DFT results

At the r²SCAN level, ZnSc3N (No. 221) shows a magnetic moment of 0.00 μB per atom.

At the r2SCAN+U level, CrErTeO6 (No. 163) shows a volume of 12.0 Å³ per atom.

According to GGA-PBE, Hf2Tb3B10 (No. 191) (remark: 4f moments left out) has a magnetic moment of 0.00 μB per atom.

At the r2SCAN+rVV10 level, Fe2Bi2Sr3O9 (No. 44) shows a volume of 14.7 Å³ per atom.

According to r²SCAN, Al3SiO6F (R3m) has a shear modulus of 72 GPa and a Young's modulus of 185 GPa.

At the r²SCAN level, In2FeMnO6 (No. 7) shows a largest altermagnetic splitting of 0.22 eV, a mean altermagnetic splitting of 0.065 eV and a lead of the best altermagnetic order over the best other of 10.6 meV per magnetic atom.

At the r2SCAN+rVV10 level, zircon-type VScO4 shows a density of 3.81 g/cm³, an energy above competing phases of -81 meV/atom and a cohesive energy of 6.61 eV/atom. In the lab, it shows a density of 3600 kg/m³, or 3.6 g/cm³.

According to HSE, AgBr (No. 12) has a computed least direct gap of 2.61 eV, a density of 5.28 g/cm³ and an energy above competing phases of 48 meV/atom. In experiments on AgBr (phase not stated), the smallest direct gap is 4.44 eV (4.2 K, exciton peak plus binding energy, optical absorption). In experiments on AgBr (rock-salt, Fm-3m), the density is 6.473 g/cm³.

At the r²SCAN level, Co2O5P (No. 91) shows a formation energy of -1.77 eV per atom.

At the GGA-PBE level, CoV2B5 (No. 63) shows a formation energy of -0.67 eV per atom.

According to r2SCAN+rVV10, SnMgCa2N (No. 123) has a volume of 20.9 Å³ per atom.

According to r²SCAN, PbPt6KB2 (No. 191) has a volume of 15.7 Å³ per atom.

According to r²SCAN, LiSbO3 (Pnna) has a computed least direct gap of 3.18 eV.

According to r2SCAN+D4, Hg3O2Cl2 (No. 14) has a density of 8.53 g/cm³ and an energy above competing phases of 6 meV/atom. In the lab, Hg3O2Cl2 (P21/c) shows a density of 8.53 g/cm³ (black monoclinic).

At the r²SCAN level, IrThGe (No. 62) shows a formation energy of -0.97 eV per atom.

At the r2SCAN+rVV10 level, Sc2CF2 (No. 166) shows a formation energy of -2.71 eV per atom.

At the HSE level, LiAsSe2 (No. 29) shows a computed band gap of 1.42 eV. Measurements on LiAsSe2 (Cc) find a band gap of 1.11 eV (powder).

At the GGA-PBE level, MoMgO4 (No. 216) shows a computed band gap of 4.36 eV. As measured, MoMgO4 (C2/m) has a band gap of 4.97 eV (single crystal, optical absorption edge).

At the GGA-PBE level, perovskite-type Rh3CeB shows a formation energy of -0.75 eV per atom.

According to r²SCAN, corundum-type In2O3 (No. 167) has a density of 7.23 g/cm³, an energy above competing phases of 21 meV/atom and a cohesive energy of 4.49 eV/atom. When it is measured, the density is 7.31 g/cm³ (rhombohedral). When In2O3 (Ia-3) is measured, the cohesive energy is 4.46 eV per atom (heats of formation).

At the GGA-PBE level, Rb3NaSn4 (Cmcm) shows a formation energy of -0.28 eV per atom.

At the DD-RSH-CAM with spin-orbit coupling level, NaAl3P2Se2 (P-4m2) shows a computed band gap of 3.09 eV.

At the r²SCAN level, SnPbK2Te4 (No. 121) shows a density of 5.14 g/cm³, an energy above competing phases of 9 meV/atom and a cohesive energy of 2.86 eV/atom.

According to r2SCAN+U, CrCoLa2O6 (No. 14) has a formation energy of -2.87 eV per atom.

According to r²SCAN, GaTlCs2H6 (No. 225) has a magnetic moment of 0.00 μB per atom.

At the r²SCAN level, CdK2O2 (No. 60) shows a computed least direct gap of 1.87 eV.

According to r2SCAN+U, GaMnSr2O5 (No. 129) has a formation energy of -2.58 eV per atom.

At the r²SCAN level, DyAuSn (F-43m) (remark: 4f moments left out) shows a magnetic moment of 0.00 μB per atom.

At the GGA-PBE level, Cs2LuInBr6 (P21/c) shows a magnetic moment of 0.00 μB per atom.

According to HSE, MnMgO3 ilmenite has a largest atomic moment of 2.60 μB, a magnetisation of 0.00 T and a lead of parallel spins over the best other order of -2 meV per magnetic atom. In the lab, it shows an ordered moment of 2.527 μB (for Mn, 3 K, powder neutron diffraction).

According to GGA-PBE, aurivilliusite (Hg2OI) has a computed band gap of 0.87 eV.

At the r2SCAN+rVV10 level, TaAgRb2Te4 (No. 70) shows a formation energy of -0.75 eV per atom.